vdW-DF-cx gives rhombohedral Pb4Sb2S5Te2 in R-3m (-0.8% uniaxial strain along [1-100]) (remark: doubtful: the gap is so narrow that the bands may be inverted) an electron effective mass of 0.10 mₑ.

PBEsol predicts that tetragonal Hf2BiNaO6 in I-42m has a heat of formation of -2.74 eV per atom.

PBEsol gives orthorhombic TiVSi2 in Cmmm (+1.5% uniaxial strain along [001]) a density of states within about 0.2 eV of the Fermi energy of 0.648 states/eV per atom, a strain energy E_s of 1.500 meV per atom and a σ_uniaxial (tensile > 0) of 2.144 GPa.

PBEsol predicts that orthorhombic Ti2SnBa3O9 in Cmm2 (remark: without LO-TO splitting) has an ω_max(Γ) of 725 cm-1.

LDA gives rhombohedral TiSSe in R3m a computed bandgap of 0.00 eV.

HSE06@PBE gives cubic SnZrBa2O6 in Fm-3m (at 4 GPa) a computed minimum vertical band gap of 6.430 eV. Experimentally, BaZr0.5Sn0.5O3 (alloy, Pm-3m) at ambient pressure has a band gap of 4.2 eV (UV-vis diffuse reflectance at room temperature).

PET-MAD-S 1.6 (machine-learned potential) predicts that trigonal GeSiC in P3m1 has a heat of formation of 1.19 eV per atom.

PET-OMat-S (machine-learned potential) predicts that spinel Ti2LiO4 in Fd-3m has an average volume per atom of 10.8 Å3/atom. Experimentally, Ti2LiO4 (Fd-3m) has a volume of 10.55 Å³/atom (diffraction).